First-principles data

| crystal | space group | method | result |
|---|---|---|---|
| Sc<sub>2</sub>HfN<sub>3</sub> | Immm, orthorhombic | r²SCAN | cell volume per atom 11.4 Å^3/atom |
| Ca<sub>6</sub>HfO<sub>8</sub> | Fm-3m, cubic | an estimate of Ce³⁺'s light (r²SCAN+U ΔSCF and a learned potential's force constants) | estimated Stokes shift of the Ce³⁺ emission 0.29 eV; estimated FWHM of each of the two Ce³⁺ emission bands at 300 K 225 meV |